Compound	Symmetry	Case	Functional	Remark	Result	measured
(001)-oriented Ga1 K1 Se2 surface	No. 15	slab thickness = 16.1 Å	HISS	-	VBM depth below vacuum 6.3 eV	-
Co2 Fe1 Ga1	No. 225	-	PBEsol	-	length of lattice vector a 5.637 Å	a = 5.751 Å (powder X-ray diffraction)
La3 Mo1 O6	No. 148	point defect H$_{\mathrm{i}}^{0}$, 40-atom cell, μ$_{i}$ = μ$_{i}$(pure element)	r2SCAN+D3(BJ)	not the ground state; doubtful: it includes the strain energy of another functional's geometry	formation energy 0.2 eV	-
(010)-oriented In2 Mn1 S6 Zr2 surface	No. 12	slab thickness = 16.3 Å	HSE06	not the ground state	EA 4.1 eV	-
ordered Ga$_{0.5}$Al$_{0.5}$As$_{0.75}$Sb$_{0.25}$	No. 35	point defect Si$_{\mathrm{As}}$ (site 1 of 2), 1 in every 12 substituted	HSE06	doubtful: it includes the strain energy of another functional's geometry	substitution energy 2.1 eV	-
Au1 B1 Ni3 Y1	No. 162	point defect C$_{\mathrm{B}}$, 1 in every 6 substituted	optB88-vdW	doubtful: it includes the strain energy of another functional's geometry	substitution energy 1.1 eV	-
Al27 Cu1 Ni17	No. 160	-	HSE06	-	DOS near E$_{F}$ (about ±0.4 eV) 0.207 states/eV per atom	-
B2 Fe1 Rh5 Ti2	No. 127	point defect V$_{\mathrm{Ti}}^{0}$, 40-site supercell	PBEsol	-	DOS near E$_{F}$ (about ±0.4 eV) 0.662 states/eV per atom; maximum spin magnetic moment on a single atom 3.127 μ_B	-
La1 Pt1 Sn2	No. 11	point defect Bi$_{\mathrm{Sn}}$ (site 1 of 3), 1 in every 16 substituted	r²SCAN	-	substitution energy 0.4 eV	-
MgZnSiO4	Pmc21	Cu substituting for Mg, 1 in 4	DD-r2SCANH	-	computed occupied-unoccupied gap 5.807 eV; net μ$_{spin}$ per cell 1 μ_B; maximum spin magnetic moment on a single atom 0.809 μ_B	-
B3 Nb2	No. 63	-	r²SCAN	-	length of lattice vector a 3.309 Å; unit-cell edge length b 19.49 Å; c lattice constant 3.128 Å; calculated density 7.187 g cm⁻³; avg. NN distance r$_{NN}$ 2.050 Å; min. internuclear distance 1.801 Å	-
(110)-oriented zircon scandium vanadate surface	-	slab thickness = 7.2 Å	HSE06	-	avg. NN distance r$_{NN}$ 1.765 Å; vertical distance between the film's topmost and bottommost nuclei 6.683 Å; min. internuclear distance 1.690 Å	-
Ga1 Mg2 Pt9	No. 123	-	PBEsol	-	DOS near E$_{F}$ (about ±0.4 eV) 0.710 states/eV per atom	-
beta-tellurium monoiodide	-	2D form, 2-layer slab	revTPSS	-	EA 4.8 eV	-
K1 Rb1 Se5	No. 8	-	r²SCAN	-	computed smallest direct gap 1.331 eV	-
Ca2InGaN2	P4mm	Y substituting for Ca (site 1 of 2), 1 in 8	PBEsol	-	substitution energy -1.6 eV	-
Cu2ZnGeS2Se2	Fmm2	neutral S vacancy, 32-atom cell	r²SCAN	-	mean radial displacement of the defect's first coordination shell (positive outward) 0.330 Å; max. displacement of host atoms 0.600 Å	-
AgInTe$_{2}$ (silver indium telluride)	No. 33	(010) face, slab thickness = 13.6 Å	r²SCAN	-	surface formation energy 0.2 J m-2	-
(010)-oriented ordered Sn$_{0.5}$Ge$_{0.5}$Se$_{0.5}$Te$_{0.5}$ surface	No. 160	slab thickness = 6.3 Å	AM05	-	computed smallest direct gap 0.620 eV	-
Ni1 P1 Zr4	No. 124	-	HSE06	-	DOS near E$_{F}$ (about ±0.4 eV) 0.644 states/eV per atom	-
(100)-oriented Ag1 Pt2 surface	No. 11	slab thickness = 8.1 Å	r2SCAN+SOC	-	DOS near E$_{F}$ (about ±0.2 eV) 0.986 states/eV per atom	-
Hf4 Pt1 Se6 Te4	No. 156	point defect V$_{\mathrm{Hf}}^{0}$ (site 4 of 4), 45-atom cell, μ$_{i}$ = μ$_{i}$(pure element)	r2SCAN+SOC	doubtful: it includes the strain energy of another functional's geometry	formation energy 4.8 eV	-
Ru3Pt5	P4/mmm	(110) surface, 9.6 Å film	HSE06	-	computed VBM–CBM gap 0.0 eV	-
(001)-oriented Co1 Nb1 Si1 surface	No. 129	slab thickness = 18.5 Å	vdW-DF-cx	doubtful: it includes the strain energy of another functional's geometry	surface formation energy 2.8 J m-2	-